We ran GGA-PBEsol on CoNiSi$_{4}$ (C2/m) ((001)-plane biaxial strain: +0.75%) and found that its longest distance from Si to its first shell of neighbours is 2.698 Å and its strain normal to the (001) plane is -0.741 %. We ran r²SCAN on Co$_{6}$HfZr$_{2}$Si$_{6}$ (C2/m) and found that its density of states within about 0.4 eV of the Fermi level is 0.493 states/eV per atom. We ran GGA-PBE on ordered Sr$_{0.5}$Ba$_{0.5}$TiO$_{3}$ (Fm-3m) (remark: doubtful: it includes the strain energy of another functional's geometry) and found that its energy of formation is -3.07 eV/atom. We ran r²SCAN on β-Ti and found that its volume is 17.2 Å³/atom. When it is measured, the volume is 17.68 Å³/atom (298 K, diffraction). We ran PBE+U on EuFe$_{4}$P$_{2}$ (P4$_{2}$/mnm) and found that its lattice constant a is 7.175 Å and its lattice constant c is 3.631 Å. When HgGeN$_{2}$ (P-6m2) is calculated with LAK (remark: doubtful), the density of states at the Fermi level is 0.380 states/eV per atom and the mean Fermi velocity is 3.558 10⁵ m/s. When CdZrCSe (P3m1) is calculated with PET-OMAD-S+D3(BJ) (machine-learned potential) (remark: without LO-TO splitting), the top optical phonon is 698 cm-1. When W$_{3}$TaO$_{8}$ (P2/m) is calculated with PET-OMAD-S (machine-learned potential), the bulk modulus is 280 GPa. When ordered Ge$_{0.125}$Si$_{0.875}$ (Amm2) (under an applied pressure of 3 GPa) is calculated with GGA-PBEsol, the calculated band gap is 0.32 eV. We ran GGA-PBEsol on Sr2ZrTiO6 (Pmm2) and found that its calculated band gap is 2.57 eV. We ran PET-OMat-S (machine-learned potential) on ordered Mg$_{0.5}$Cd$_{0.5}$S (P3m1) (+3% axial strain in the [11-20] direction) and found that its volume is 24.8 Å³/atom. We ran SevenNet-0+D3(BJ) (machine-learned potential) on TiSnS$_{4}$ (P3m1) (-2.25% axial strain in the [11-20] direction) and found that its volume is 20.3 Å³/atom. We ran GGA-PBE on InAlO3 (R3m) and found that its volume is 10.9 Å³/atom. We ran GGA-PBEsol on ordered Ca$_{3}$AsCl$_{1.5}$Br$_{1.5}$ (P4mm) and found that its density is 3.168 g/cm³, its mean distance to the nearest neighbour is 2.848 Å, its lattice constant a is 5.782 Å and its lattice constant c is 11.54 Å. When NiCu2 (Fm-3m) is calculated with vdW-DF-C09, the energy of formation is 0.60 eV/atom. We ran AM05 on VTaO$_{4}$ (Cmmm) and found that its density of states within about 0.2 eV of the Fermi level is 0.580 states/eV per atom, its spin polarisation near the Fermi level is 89.37 % and its largest spin moment on one atom is 1.540 μB.